DFT results

wurtzite ZnTe (P6$_{3}$mc, hexagonal) / PBEsol / average volume per atom 27.9 A^3/atom; vs lab value: volume 27.59 Å³/atom (diffraction)
ScIrGa (P-62m, hexagonal) / r2SCAN / average volume per atom 17.0 A^3/atom
Rh6CoCuGa8 (I4/mmm) / PBEsol / average volume per atom 13.2 A^3/atom
Y3N2 (R-3m) / r2SCAN / average volume per atom 18.5 A^3/atom
AgZn$_{2}$TlS$_{4}$ (I-42m, tetragonal) / PBEsol / average volume per atom 21.9 A^3/atom
Ta$_{3}$SiGe$_{4}$ (P-43m, cubic) / BEEF-vdW / average volume per atom 25.0 A^3/atom
HgB$_{2}$SnO$_{6}$ (R-3, rhombohedral) / HSEsol / average volume per atom 10.8 A^3/atom
HgPH$_{3}$ (P2$_{1}$/m, monoclinic) / rVV10 / average volume per atom 17.9 A^3/atom